Computed values

At the r2SCAN+U level, BaBiCoO4 (barium bismuth cobalt oxide) (P2_1/c, monoclinic) shows a magnetic moment of 0.00 μB/atom.
According to DFT-PBE, TiRe (Pm-3m) has a volume of 15.2 Å³/atom. In experiments on it, the volume is 14.95 Å³/atom (diffraction).
According to DFT (r2SCAN), Nb2V2N5 (niobium vanadium nitride) (C2/m, monoclinic) has a formation energy of -1.16 eV/atom.
At the r2SCAN+rVV10 level, 1T-Gd2CBr2 shows a density of 6.62 g/cm³, an energy above competing phases of 11 meV/atom and a cohesive energy of 5.31 eV/atom.
At the r2SCAN+rVV10 level, delafossite LaCuO2 (R-3m) shows a magnetic moment of 0.00 μB/atom.
At the DFT (r2SCAN) level, intermetallic ZrPt5GaAl (I4mm, tetragonal) shows an energy above competing phases of 39 meV/atom and a states at Fermi level of 0.15 per eV per atom.
According to DFT (r2SCAN), Li2Nb8Rh7Pt2 (I4/mmm) has a magnetic moment of 0.00 μB/atom.
According to DFT-PBE, Ru Σ7(21-30) with Hf has a work of separation of 5.07 J/m², a segregation energy of -2.03 eV per solute, an embrittling potency of -0.352 eV per solute and a segregation energy of the least bound solute of -2.03 eV.
At the r2SCAN+rVV10 level, La2Pt2H (lanthanum platinum hydride) (Amm2, orthorhombic) shows a formation energy of -1.02 eV/atom.
At the DFT (r2SCAN) level, RbBr2F (P6_3/mmc, hexagonal) shows a calculated least direct gap of 2.29 eV.
At the r2SCAN+rVV10 level, δ-CsSnI3 shows a formation energy of -1.07 eV/atom.
At the DFT (r2SCAN) level, Cs2BeGeO4 (F-43m, cubic) shows a volume of 15.6 Å³/atom.
At the HSE06+D3 level, CuAu-ordered CuAlSe2 shows a formation energy of -0.74 eV/atom.
At the HSE06, with the vacuum from r2SCAN+rVV10 level, YBi2O4I(001) (P4/mmm, tetragonal) (against: water) shows an ionisation energy by HSE06 of 7.12 eV and an electron affinity by HSE06 of 4.76 eV.
According to r2SCAN+rVV10, Ca3SiO (Pnma, orthorhombic) has a volume of 20.6 Å³/atom. In the lab, Ca3SiO (Pnma) shows a volume of 20.98 Å³/atom (diffraction).
According to RPBE, intermetallic NaLi2Ag(001) (P4/mmm, tetragonal) has a barrier to splitting gaseous NH3 in RPBE of 0.83 eV, a barrier to splitting adsorbed NH3 in RPBE of 1.32 eV, a transition-state energy for splitting NH3 in RPBE of 0.83 eV, an adsorption energy of whole NH3 in RPBE of -0.50 eV and an energy of NH3's fragments side by side in RPBE of -0.60 eV.
According to DFT-PBE, CsRhGe (cesium rhodium germanide) (P4/nmm, tetragonal) has a density of 4.60 g/cm³, an energy above competing phases of -25 meV/atom, a cohesive energy of 3.77 eV/atom and a states at Fermi level of 0.37 per eV per atom.
According to DFT (r2SCAN), SrPdH (strontium palladium hydride) (Cmcm, orthorhombic) has a formation energy of -0.54 eV/atom.
According to DFT (r2SCAN), BaCaSiS4 (Pnma, orthorhombic) has a volume of 25.9 Å³/atom.
At the DFT (r2SCAN) level, L21 ScPt2In shows a formation energy of -1.01 eV/atom.
According to RPBE, the (112) surface plane of LaIrAs (lanthanum iridium arsenide) (I4_1md, tetragonal) has an energy of CH4's fragments side by side in RPBE of 0.05 eV.
According to r2SCAN broken-symmetry total energies, NV⁻ in 3C-SiC at (+0.8, +0.8, 0)% strain, 1.1% ¹³C and 4.7% ²⁹Si has a zero-spin state above the triplet of 0.19 eV.
At the DFT-PBE level, KAuSn3 (I4mm) shows a volume of 29.5 Å³/atom.
According to r2SCAN+rVV10, LaAuC (lanthanum gold carbide) (C2/m, monoclinic) has a density of 8.83 g/cm³, a cohesive energy of 5.72 eV/atom and a states at Fermi level of 0.39 per eV per atom.